We ran DD-r²SCANH on B-V2O5 [C2/c] and found that its E_g^dir − E_g (DD-r2SCANH) is 0.16 eV. We ran PBE0 on Hg3(BO3)2 (mercury(II) orthoborate) [R-3c] and found that its formation enthalpy is -1.34 eV/atom. We ran r²SCAN on HfPtZnGa4 [P4/mmm] and found that its cell volume per atom is 16.8 A^3/atom. When Mg2CdP2 (magnesium cadmium phosphide) [P-3m1] is calculated with HSE, the theoretical smallest direct gap is 1.72 eV. We ran r²SCAN on K2ReF6 (dipotassium hexafluororhenate) [Fm-3m] and found that its volumetric mass density is 4.32 g/cm3, its formation energy ΔE_cp relative to the most competing phases is 41 meV per atom and its cohesive energy E_c is 4.35 eV/atom. We ran the free ion's multiplets on Sm3CBi [Cmcm] and found that its effective magnetic moment of the free f ion at room temperature is 1.6 μB. When Rb3CrO4 [P21] is calculated with r²SCAN+U, the formation enthalpy is -1.96 eV/atom. When LiTl2TaS4 (lithium thallium tantalum sulfide) [I-4] is calculated with GGA-PBE, the net magnetic moment μ is 0.00 μB per atom. We ran the learned potential PET-OMATPES, at its own relaxed structure and not DFT's on LuIG (Fe5Lu3O12) and found that its V_0 (MLIP-relaxed structure) is 11.38 A^3/atom, its ML-potential energy of formation for structures optimised with the same potential is -2.487 eV/atom and its ΔE_MLIP vs. competing phases (all phases MLIP-relaxed) is 1 meV per atom. When RbNaCr2O4 [R-3m] is calculated with HSE, the HSE06 band gap reduction on ferromagnetic spin alignment is 0.63 eV and the E_g (HSE06, FM) is 3.81 eV. When KAuTe (potassium gold telluride) [R3m] is calculated with r²SCAN, the cell volume per atom is 34.1 A^3/atom. In experiments on KAuTe (P63/mmc), the volume is 30.36 Å³/atom (diffraction). When Au3P3H4 [C2/c] is calculated with r²SCAN, the formation enthalpy is -0.10 eV/atom. When VMn2H6 (vanadium manganese hydride) [Immm] is calculated with r²SCAN, the volumetric mass density is 4.45 g/cm3, the formation energy ΔE_cp relative to the most competing phases is 0 meV per atom, the cohesive energy E_c is 2.92 eV/atom and the density of states at the Fermi level is 0.15 per eV per atom. We ran r²SCAN on SrFe2P2 (strontium iron phosphide) [I4/mmm] and found that its net magnetic moment μ is 0.00 μB per atom. When BaSr2WO6 (barium strontium tungsten oxide) [I-4] is calculated with r²SCAN, the formation enthalpy is -2.97 eV/atom. We ran PBEsol+DMFT at 600 K, paramagnetic on BiMnO3 (bismuth manganese trioxide) [Cc] (double counting: following, kelvin: 600) and found that its paramagnetic DFT+DMFT gap is 0.5 eV, its largest long-time local moment (z component, paramagnetic DMFT) is 3.9 μB and its highest DMFT-calculated instantaneous local moment along the quantization axis is 3.98 μB. As measured, BiMnO3 (monoclinic distorted perovskite, C2/c) has a band gap of 0.9 eV (powder, soft X-ray emission and absorption).